DFT results

According to r²SCAN, the Si supercell with 3 Ag and 1 H inserted (structure 278509) has an energy relative to the initial configuration of -0.27 eV.
At the r²SCAN level, a (101̄3)-oriented surface of Ga₅Al(BO₃)₆ (P3̄) shows a surface energy σ of 1.19 J m-2.
According to r²SCAN, HfIr2Pt (P4/mmm) has a mass density of 20.36 g/cm³, an energy above the convex hull of competing phases of 4 meV atom⁻¹ and a D(E_F) of 0.39 per eV per atom.
According to our DFT code (PBEsol), Al2O3: α-Al2O3 with 1 Cl and 1 N added, and 3 O removed, structure 7bf15f has an energy relative to the initial configuration of -0.14 eV.
According to r²SCAN, CaRu6P4 (P-6m2) has an E_f of -0.71 eV atom⁻¹.
At the HSE level, zinc-blende BePo shows an E_f of -0.18 eV atom⁻¹.
At the r²SCAN+rVV10 level, AlAsO₄ (R32) shows a calculated band gap E_g of 3.99 eV.
At the r²SCAN level, GdBi₂AuO₆ (P2/m) shows a mean atomic volume of 15.1 Å3/atom.
At the GGA-PBE level, CaAu (I4₁/amd) shows an E_f of -0.80 eV atom⁻¹.
Experiment gives YPO4 (I41/amd) a band gap of 8.1 eV. According to HSE, xenotime YPO4 (I41/amd) has a calculated band gap E_g of 7.83 eV.
At the r²SCAN level, the (100) surface of PdAsS (P213) shows a workfunction of 5.11 eV.
Measurements on Ba2MgWO6 (Fm-3m) find a bulk modulus of 137 GPa (powder, high-pressure equation of state). According to r²SCAN, double perovskite Ba₂MgWO₆ (Fm3̄m) has a bulk modulus B of 136 GPa.
At the HSE level, HfP2S6 (Fdd2) shows a calculated band gap E_g of 3.15 eV.
According to r²SCAN, the (001) surface of CsIr2P2 (I4/mmm) (another cut) has a surface energy σ of 0.61 J m-2.
At the DFT code (r²SCAN) level, WSe₂ with Nb impurities at 10^20.3 cm⁻³, grown at 700 °C under conditions corresponding to 0.65 on a scale from anion-poor (0) to anion-rich (1) shows a decimal logarithm of the hole number density per cubic centimetre of 20.30, an acceptor binding energy of 0.0823 eV and a supersaturation (μ − μ_sat) of -0.230 eV.
According to r²SCAN, Tb2Rh3Si5 (C2/c) (remark: 4f moments left out) has a net spin moment of 0.00 Bohr magnetons per atom.
At the r²SCAN level, PbAlF5 (P2/c) shows a stabilisation energy of the self-trapped hole relative to the delocalised hole of 1.20 eV and a self-trapped hole (STH) level above E_v of 3.78 eV.
According to r²SCAN, NiSbAs (Pbca) has a mean atomic volume of 18.4 Å3/atom.
At the PET-MAD (on structures that it relaxed, not DFT) level, the (10-10) surface of NaTc3Rh3P4 (P-6m2) shows an energy barrier for dissociating gaseous N₂ on the surface from a machine learning force field (MLFF), with structures optimised by the same model of 1.83 eV and a dissociation barrier of adsorbed N₂ (MLIP, on MLIP-relaxed structures) of 2.68 eV.
At the GGA-PBE level, Ca₂Au₂Pb (P4/mbm) shows a net spin moment of 0.00 Bohr magnetons per atom.
According to r²SCAN+rVV10, a (100)-oriented surface of ThP₂ (P2₁/m) has a surface energy σ of 1.12 J m-2.
According to VASP (PBEsol with hybrid band edges), GaAs–AlAs alloy (35% AlAs) doped with Be to 10^19 cm⁻³ and grown at 875 °C at anion share 0.6 has a decimal logarithm of the hole number density per cubic centimetre of 19.00, an acceptor binding energy of 0.0373 eV and a supersaturation (μ − μ_sat) of -0.377 eV.
According to r²SCAN, Cs₂ZrO₃ (Cmc2₁) has a net spin moment of 0.00 Bohr magnetons per atom.
According to our DFT code (r²SCAN), a crystal of GaAs with beryllium doping of 10^17 per cm³, thermally annealed at 550 °C following 650 °C growth at anion share 0.4 under hydrogen at 10^−1 bar (remark: in holes, at the solubility limit) has a log10 of the maximum achievable doping in cm⁻³ of 20.25.